DFT results

C₄H₉N₇ (P2₁/m), at a pressure of 4 GPa by r2SCAN+D3(BJ) -> volume 7.5 Å³/atom [experimental value: C4H9N7 (P21/m) at ambient pressure: volume 9.42 Å³/atom (273 K, diffraction)]